Computed values

Task: estimate the LDA result for a neutral Sn-on-Mg antisite in MgSn3O4 in I4mm (32-atom cell, from the pure elements).
Answer: E_form 1.82 eV

Q: What does r²SCAN give for tetragonal BaO2 in I4/mmm, No. 139?
A: The V/N is 16.6 Å³/atom.
Experiment gives it a volume of 16.52 Å³/atom (diffraction).

Q: What does PBEsol give for the (11-20) surface of Si2CGe in P3m1 (3.4 Å film)?
A: The average nearest-neighbor distance ⟨d_NN⟩ is 1.927 Å, the film thickness t from the outermost nuclear positions is 2.884 Å and the minimum interatomic distance is 1.772 Å.

Task: estimate the r²SCAN result for Si substituting for B in a sheet of BN (25% Si).
Answer: separation of the outermost nuclei along the surface normal 0.633 Å, average distance from the dopant site to its 3 nearest neighbors 1.692 Å and relative variation of the area per atom 6.768 %